compound, symmetry, system, method, remark, result, lab value
ZnMg3S3Te, "Pm, No. 6", -, r2SCAN, -, median energy of the optical transitions 6.639 eV, -
AlCdPS, "R3m, No. 160", -, HSE06, -, calculated smallest direct gap 2.832 eV; shear modulus (Hill average) 33.68 GPa; Young's modulus (Hill average) 87.80 GPa; elastic constant C11 122.8 GPa; elastic constant C12 48.27 GPa; elastic constant C13 45.48 GPa, -
GaPbAg2La4, "R-3m, No. 166", +1.2% uniaxial deformation along [11-20], PBEsol, -, volume 27.5 Å³/atom, -
Fe5B2Pb, "I4/mcm, No. 140", -, SevenNet-l3i5 (machine-learned potential), -, elastic constant C44 28.54 GPa; Poisson's ratio (Hill average) 0.346; longitudinal speed of sound in a polycrystal 3.941 km/s; transverse speed of sound in a polycrystal 1.913 km/s; elastic Debye temperature 274.8 K, -
tetragonal SiS2, -, pressurized to 6 GPa, r2SCAN, -, volume 19.2 Å³/atom, SiS2 (I-42d) at ambient pressure: volume = 21.34 Å³/atom (diffraction)
C7H13Cl2N, P212121, -, r2SCAN+D3(BJ), -, lattice constant a 7.997 Å; lattice constant b 9.357 Å; lattice constant c 11.29 Å; density 1.432 g/cm³; mean distance to the nearest neighbour 1.155 Å; shortest distance from N to its first shell of neighbours 1.060 Å, "a = 8.312, b = 9.493, c = 11.608 Å (293 K, diffraction, on the paper's own axes)"
KAsSeTe, "R3m, No. 160", -, r2SCAN, doubtful, hole mass (harmonic mean over directions) 1.142 m_e, -
GeTiO3, "P4mm, No. 99", pressurized to 8 GPa, HSE06, -, change in volume -10.32 %, -
Cu2TeI6, "R-3, No. 148", -, optB88-vdW, without LO-TO splitting, highest zone-center phonon frequency 181 cm-1, -
CoMnGe, "P-62m, No. 189", -, PET-OMat-S (machine-learned potential), -, elastic constant C44 72.03 GPa; Poisson's ratio (Hill average) 0.315; longitudinal speed of sound in a polycrystal 5.334 km/s; transverse speed of sound in a polycrystal 2.772 km/s; elastic Debye temperature 392.5 K, -
Cu4Ag3Al, "Pmm2, No. 25", same cell size and shape as NiAg3Cu4, PBEsol, -, mean distance to the nearest neighbour 2.601 Å; mean distance from the Al site to its 12 nearest neighbours 2.666 Å, -
ZnCuAgY3Al3, "P-6, No. 174", -, r2SCAN, -, density of states within about 0.2 eV of the Fermi level 0.481 states/eV per atom, -
Pb2MgSnTe4, R3m, on the lattice of Pb2CdSnTe4, PBEsol, -, mean distance to the nearest neighbour 3.112 Å; mean distance from the Mg site to its 6 nearest neighbours 3.016 Å, -
chalcopyrite GaAgTe2, -, -, AM05, -, calculated smallest direct gap 0.305 eV, "band gap = 1.32 eV (chalcopyrite, direct)"
In7GaP5Sb3, R3m, "+1.5% biaxial strain in the (0001) plane, other dimensions held", r2SCAN, -, calculated band gap 0.00 eV, -
CaV2O4, Pnma, -, optB88-vdW, -, net magnetic moment 0.57 μB/atom, -